DFT results

When BrClFH3Si (#62) is calculated with r2SCAN+D3(BJ) (remark: doubtful), the hole effective mass (harmonic mean over directions) is 3.525 mₑ.
When C7H7ClO4 (P-1) (at 0.5 GPa) is calculated with PET-MAD-S 1.6+D3(BJ) (machine-learned potential), the volume per atom is 9.6 Å³/atom. As measured, C7H7ClO4 (P-1) at ambient pressure has a volume of 10.36 Å³/atom (120 K, diffraction).
We ran PET-MAD-S 1.6 (machine-learned potential) on PdPt5Te12 (#12) (remark: doubtful: it includes the strain energy of another functional's geometry) and found that its heat of formation is -0.41 eV per atom.
We ran LDA on C6H4ClNO2 (#2) and found that its conduction-band effective mass is 1.73 mₑ.
We ran GGA-PBEsol on Co4NiPt2Rh (#123) and found that its ρ is 13.44 g/cm^3, its average distance from each atom to its closest neighbor is 2.566 Å, its lattice parameter a is 3.667 Å, its lattice parameter c is 7.235 Å and its ⟨d⟩ from the Pt site to its 12 NNs is 2.581 Å.
We ran GGA-PBEsol on Ba3O9Ti2Zr (#38) (+1% biaxial strain in the (001) plane) and found that its conduction-band effective mass is 0.68 mₑ.
When H2OSe (#29) (at 3 GPa) is calculated with HSE06+D3, the calculated minimum vertical band gap is 3.244 eV.
We ran GGA-PBEsol on Eu3HgSTe3 (#160) (+2% biaxial strain in the (11-20) plane) and found that its volume per atom is 29.9 Å³/atom.